TaZnAg (space group No. 129) (cell parameters taken from TaAuAg) was studied in r2SCAN meta-GGA, where its out-of-plane (c-axis) ρλ product equals 22.02 10⁻¹⁶ Ω m².
Within HSE06 hybrid DFT, wurtzite BeO (ε_biax = -1% in the (10-10) plane) is found to have a computed minimum direct band gap of 9.740 eV. In the lab, unstrained BeO (P63mc) shows a band gap of 10.6 eV.
half-Heusler NbIrGe (uniaxial strain ∥ [111]: -3%) was studied in PET-OMat-S (machine-learned potential), where its energy relative to the unstrained structure equals 11.68 meV atom⁻¹ and its uniaxial stress σ (positive in tension) equals -6.916 GPa.
Within SG4, TeO3 (space group No. 52) is found to have an average volume per atom of 13 Å3/atom. In the lab, TeO3 (R-3c) shows a volume of 11.27 Å³/atom (diffraction).
Within DFT-LDA, Cs2NaInBr2Cl4 (space group No. 139) (remark: doubtful: the cell and its end members may not have kept one structure) is found to have an energy of mixing ΔE_mix (reference states: Cs2NaInCl6 and Cs2NaInBr6, both in space group Fm-3m) of 6.775 meV atom⁻¹.
Au4In7Sn (space group No. 215) was studied in DFT (PBEsol), where its ΔEf equals -0.2 eV/atom.
Within DFT-LDA, beta-B2O3 (space group No. 36) is found to have a computed minimum direct band gap of 8.695 eV.
Within PET-MAD-S 1.6 (machine-learned potential), FrRbK2OCl2 (space group No. 107) is found to have an incompressibility of 15 GPa.
AlP (space group No. 136) (ε_biax = -1.5% in the (100) plane) was studied in r²SCAN+D3(BJ)-ATM (remark: without LO-TO splitting), where its highest Γ-point phonon frequency equals 480 cm-1.
ScTiInAl (space group No. 139) was studied in HSE06 hybrid DFT, where its minimum optical phonon frequency ω_min at the Γ point (imaginary modes negative) equals 110.5 cm-1.
Within r2SCAN meta-GGA, SrSiO3 (space group No. 19) (cell parameters taken from BaSiO3) is found to have a minimum optical phonon frequency ω_min at the Γ point (imaginary modes negative) of 51.43 cm-1, an average electronic part of the relative permittivity of 2.582 and a directionally averaged long-wavelength refractive index of 1.607. In the lab, unstrained SrSiO3 (monoclinic) shows a refractive index of 1.599 (at 589 nm, smaller of two listed indices).
CaWO4 (space group No. 13) (ε_biax = +1.6% in the (100) plane) was studied in PET-MAD-S 1.6 (machine-learned potential), where its energy relative to the unstrained structure equals 3.297 meV atom⁻¹ and its ⟨σ∥⟩ (tension positive) equals 2.603 GPa.
wolframite-type GaTaO4 (ε_biax = -2.4% in the (001) plane) was studied in HSE06 hybrid DFT, where its minimum optical phonon frequency ω_min at the Γ point (imaginary modes negative) equals 119.1 cm-1.
Within r2SCAN meta-GGA, TaZr2W2Mo (space group Amm2) is found to have a ρ of 12.71 g/cc, a mean distance to the closest neighbouring atom of 2.735 angstrom, a length of lattice vector a of 3.253 angstrom, a cell length b of 4.749 angstrom, a unit-cell parameter c of 13.99 angstrom and an average distance from the Zr site to its first coordination shell of 3.028 angstrom.
Within PBEsol on HSE06 bands with spin–orbit coupling, ZrOTe (space group No. 129) is found to have an isotropic average of the electron mobility at T = 300 K of 20.31 cm²/(V s), a basal-plane component of the electron mobility tensor at 300 K of 24.62 cm²/(V s), a mobility of electrons parallel to the c axis at T = 300 K of 11.69 cm²/(V s), a p-type carrier mobility at 300 K (orientational average) of 114.9 cm²/(V s), a hole mobility perpendicular to the c axis at 300 K of 145.7 cm²/(V s) and a c-axis hole mobility at 300 K of 53.42 cm²/(V s).
Zn2SnGeN4 (space group I-4) was studied in DFT (PBEsol) (remark: doubtful), where its total (electronic + ionic) dielectric constant equals 12.
Within PET-OMat-S+D3(BJ) (machine-learned potential), Au2MnZrSe4 (space group No. 42) is found to have an average volume per atom of 26 Å3/atom.
MgHf2 (space group C2/m) was studied in DFT (PBEsol), where its average volume per atom equals 22 Å3/atom.
FePt (space group No. 70) was studied in r2SCAN meta-GGA, where its computed band gap Eg equals 0.0 eV. As measured, FePt (P4/mmm) has a band gap of 0 eV (metallic, no gap).
Sn5Si3 (space group Amm2) was studied in HISS, where its computed band gap Eg equals 0.5 eV.
K2Be2PAs (space group No. 187) was studied in PET-OMat-S (machine-learned potential), where its average volume per atom equals 22 Å3/atom.
Within r2SCAN meta-GGA, ordered InP0.2As0.8 (space group No. 119) (ε_biax = +1.2% in the (001) plane) is found to have an average volume per atom of 28 Å3/atom.
Within MACE-MPA-0 (machine-learned potential), NaHgSbO4 (space group No. 82) (remark: doubtful: it relaxed to a cell whose proportions differ from the given one's by over 8%) is found to have a minimum optical phonon frequency ω_min at the Γ point (imaginary modes negative) of 45.88 cm-1.
Within HSE12s, TiNb2Ni2Ru (space group I4/mmm) is found to have a DOS near EF (about ±0.4 eV) of 0.583 states/eV per atom.
Within revM11, BaY2O4 (space group No. 227) (ε_biax = +1.5% in the (110) plane) is found to have a computed band gap Eg of 9.8 eV.
Cs4PdPtH4 (space group Cmmm) was studied in DFT (PBEsol) (remark: doubtful), where its average electronic part of the relative permittivity equals 5.261 and its directionally averaged long-wavelength refractive index equals 2.294.
MgTaRu2 (space group Fm-3m) was studied in r²SCAN+rVV10, where its computed band gap Eg equals 0.0 eV.
Within CHGNet 0.3.0 (machine-learned potential), ZnO (space group No. 108) (ε_biax = -3% in the (110) plane) is found to have an average volume per atom of 13 Å3/atom. Measurements on unstrained ZnO (P63mc) find a volume of 11.80 Å³/atom (diffraction).
Within HISS, Cd3MoN4 (space group No. 31) is found to have a computed minimum direct band gap of 3.115 eV.
Nb2NiSi2 (space group No. 127) was studied in DFT (PBEsol), where its elastic stiffness coefficient c33 equals 267.9 GPa, its elastic stiffness coefficient c44 equals 150.5 GPa, its polycrystalline Poisson's ratio ν (Hill average) equals 0.289, its longitudinal acoustic velocity (polycrystalline average) equals 6.924 km s⁻¹, its vt (polycrystal) equals 3.773 km s⁻¹ and its θD from elastic constants equals 518.2 K.
YGaCO (space group No. 166) (uniaxial strain ∥ [1-100]: -3%) was studied in DFT (PBEsol), where its minimum optical phonon frequency ω_min at the Γ point (imaginary modes negative) equals 86.74 cm-1, its average electronic part of the relative permittivity equals 8.308 and its directionally averaged long-wavelength refractive index equals 2.882.
TiTaSi2 (space group No. 26) was studied in r2SCAN meta-GGA, where its DOS near EF (about ±0.2 eV) equals 0.492 states/eV per atom.